Computed values

[DFT-PBEsol] ordered Cd0.5Hg0.5S0.5Te0.5 (space group P3m1, No. 156), (11-20) slab, 6.6 Å film: calculated smallest direct gap = 1.333 eV
[revPBE] Cd5Se4Te (space group I-4m2): calculated smallest direct gap = 0.482 eV [observed: CdSe0.8Te0.2 (alloy, P63mc): band gap = 1.56 eV (film, optical absorption)]
[DFT-PBEsol] AlGaInP3 (space group Imm2, No. 44): calculated smallest direct gap = 1.418 eV
[PBE0@PBE] zinc-blende Si0.5Ge0.5, (110) slab, 6.0 Å film, hydrogen-capped: calculated smallest direct gap = 2.922 eV
[SCC-DFTB+LJ (tight binding)] C (space group Fd-3m), (110) surface, 13.8 Å film, hydrogen-capped: calculated smallest direct gap = 7.046 eV [observed: bulk C (diamond, Fd-3m): smallest direct gap = 7.3 eV (Γ25'v to Γ15c)]
[DFT-r2SCAN] BAs (space group P6_3/mmc, No. 194), nanosheet, 2 layers: calculated smallest direct gap = 0.514 eV [observed: bulk BAs (zinc blende, F-43m): smallest direct gap = 4.12 eV (300 K, spectroscopic ellipsometry)]
[DFT-r2SCAN] CaSrPBr (space group P4/mmm, No. 123), (110) slab, 9.2 Å film: calculated smallest direct gap = 0.899 eV
[HSE06@PBE] InP, (110)-oriented film, about 12 Å thick, with As for the outermost P: calculated smallest direct gap = 1.677 eV
[DFT-HSE06] SnPdTh (space group F-43m, No. 216): calculated smallest direct gap = 0.785 eV
[DFT-PBE] ordered Sr0.5Ca0.5S0.5Te0.5 (space group R3m, No. 160), (11-20) slab, 6.6 Å film: calculated smallest direct gap = 1.299 eV
[HSE06@PBE] SnS2 (space group Fd-3m, No. 227), (001) slab, 5.2 Å film: calculated smallest direct gap = 2.302 eV [observed: bulk SnS2 (CdI2 type (C6), P-3m1): smallest direct gap = 2.88 eV (direct transition, optical absorption)]
[DFT-HSE06] β-Sn3N4, (0001) slab, 8.6 Å film: calculated smallest direct gap = 1.047 eV [observed: bulk Sn3N4 (γ, spinel, Fd-3m): band gap = 1.55 eV]
[HSE06@PBE] Al2AsP (space group Pmc21), (010) surface, 6.8 Å film: calculated smallest direct gap = 2.349 eV
[DFT-HSE06] tetradymite-type Sb2SeTe2 (space group R-3m), sheet, 1 layer: calculated smallest direct gap = 1.252 eV [observed: bulk Sb2SeTe2 (R-3m): band gap = 0.34 eV (296 K, optical transmission)]
[DFT-PBEsol] CaPbH4 (space group Pmn2_1, No. 31), (100) slab, 9.0 Å film: calculated smallest direct gap = 1.110 eV
[rVV10] ordered GeS0.5Se0.5 (space group Pmc2_1, No. 26), nanosheet, 2 layers: calculated smallest direct gap = 1.293 eV [observed: bulk GeS0.5Se0.5 (alloy, Pnma): smallest direct gap = 1.38 eV (polarised absorption and photoreflectance)]